Simulation summary

Formula	Symmetry	Theory	Atomic volume [A^3/atom]	experiment
cubic LiBaP	P213	r2SCAN+rVV10	26.1	-
hexagonal ZrPdGa	P-62m	r²SCAN	17.4	-
tetragonal KAg2As4	I4/mmm	PBE	27.3	-
SrPt3Sb	I4mm	r²SCAN	21.1	-
L12 Fe3Pt	Pm-3m	r²SCAN	13.1	volume 14.49 Å³/atom (diffraction)
orthorhombic sodium lutetium tetrafluoride	Cmc21	r2SCAN+rVV10	16.2	-
BiMgI2	R-3m	r2SCAN+rVV10	36.2	-
triclinic LiCdBS3	P1	r²SCAN	20.2	-
GaAl4Sb5O20	I41md	r²SCAN	10.3	-
Li4MgSi2	R3m	r²SCAN	15.4	-
AgI	P63/mmc	r2SCAN+D4	33.0	AgI (P6mm): volume 34.45 Å³/atom (diffraction)
monoclinic Li5SbO5	C2/m	HSE06	9.6	volume 9.64 Å³/atom (diffraction)
Na2SbAsSe4	P-1	r2SCAN+rVV10	26.6	-
orthorhombic Mg5Ga3Sn	Amm2	r²SCAN	20.9	-
orthorhombic Ca2ZnBiAs	Cmc21	r²SCAN	26.8	-
CaY2S3	P-3m1	r²SCAN	21.7	-
tetragonal LaRu2Si2	P4/nmm	r²SCAN	17.6	-
tetragonal Lu2RuZn	P4/mmm	r²SCAN	19.6	-
orthorhombic K6YBi3	Imm2	r2SCAN+rVV10	40.3	-
orthorhombic Th2Be2AlSi	Imm2	r²SCAN	20.1	-
orthorhombic NbW	Cmme	r²SCAN	16.8	-
tetragonal KNa2BP2	P42/mnm	r2SCAN+rVV10	25.1	-
hexagonal Zr2AsN	P63/mmc	r²SCAN	15.8	-
tetragonal Sr2Bi2IBr	P4mm	rev-vdW-DF2	33.7	-
rhombohedral strontium tellurite	R3m	r²SCAN	18.3	SrTeO3 (C2): volume 17.89 Å³/atom (295 K, diffraction)
ScWTcRu	F-43m	r²SCAN	15.4	-
ThPd2Si2	I4/mmm	PBEsol	17.4	-
orthorhombic BaHgSnS4	Ama2	r2SCAN+rVV10	27.9	BaHgSnS4 (Pnn2): volume 27.66 Å³/atom (diffraction)
hexagonal RbSnSb	P63mc	r²SCAN	39.1	-
monoclinic K5Nb4SbO15	Cm	r²SCAN	12.8	-
Cs2AgIrF6	Fm-3m	r2SCAN+rVV10	17.2	-
Sn2PoTe	P4/mmm	r²SCAN	33.5	-